First-principles data

1. (001)-oriented theta-Ga2Cu surface, 5.8 Å film: rSCAN work function φ 4.60 eV
2. (001)-oriented ReTe2 surface in Pa-3, 13.1 Å film: PBEsol work function φ 4.65 eV
3. (100)-oriented AlCoAg surface in I4mm, 7.2 Å film: PBEsol work function φ 4.14 eV
4. (101)-oriented AuNa2 surface in I4/mcm, 11.0 Å film: PBE+D4 work function φ 2.87 eV
5. (001)-oriented B1 ScN surface, 20.3 Å film: PBE work function φ 3.59 eV
6. (010)-oriented NiCoGeSi surface in Pmc21, 11.6 Å film: r2SCAN work function φ 4.35 eV
7. (10-10)-oriented AgYSi surface in P-62m, 18.0 Å film: PBE work function φ 2.46 eV
8. (001)-oriented Ti3CN2 surface in I4/mmm, 6.4 Å film: r2SCAN+rVV10 work function φ 2.95 eV
9. (001)-oriented Sn4Ni3 surface in C2/m, 15.3 Å film: LDA work function φ 4.52 eV
10. (110)-oriented Mo3W surface in P4/mmm, 4.4 Å film: PBEsol work function φ 4.54 eV
11. (110)-oriented Re2MoTi surface in Fm-3m, 4.4 Å film: PBE work function φ 4.50 eV
12. SnCuO2 in P4mm, atomically thin sheet, 4 layers: PBE+D3(BJ) (remark: doubtful) work function φ 5.05 eV
13. (001)-oriented B1 ZrN surface, 9.1 Å film: r2SCAN work function φ 1.95 eV; vs experiment: ZrN (Fm-3m): work function = 3.9 eV
14. B20 CoGe in P213, (001) surface, 9.3 Å film: PBE work function φ 4.48 eV
15. GeIn2Te4, Cl_Te (6-fold site) in a sheet, 6.25% Cl: r2SCAN (remark: doubtful) work function φ 5.03 eV
16. Pt2S2SeTe in P3m1, atomically thin sheet, 2 layers: LDA (remark: doubtful) work function φ 5.50 eV
17. (001)-oriented PaC2 surface in I4/mmm, 15.2 Å film: LDA work function φ 4.74 eV
18. TiGeSi, (010)-cut slab, about 8 Å thick (on the ordered crystal's own axes): MS2 work function φ 4.50 eV
19. ZrSSe, V_Se[0] in a sheet, 36-atom cell: r2SCAN work function φ 4.99 eV
20. Cu, (001)-cut slab, about 11 Å thick: PBE+D3(BJ) work function φ 4.53 eV
21. (11-20)-oriented delafossite CoPdO2 surface in R-3m, 8.4 Å film: LDA work function φ 4.96 eV; vs experiment: CoPdO2 (R-3m): work function = 7.8 eV (single crystal, (0001) face, scanning tunnelling microscopy)
22. (100)-oriented Al5Co2 surface in C2/m, 12.6 Å film: WC work function φ 4.17 eV
23. YInN2 in I41/amd, (001) surface, 7.0 Å film: rVV10 work function φ 4.21 eV
24. MgCuAs in P4/nmm, (001) surface, 19.0 Å film: RPBE work function φ 3.17 eV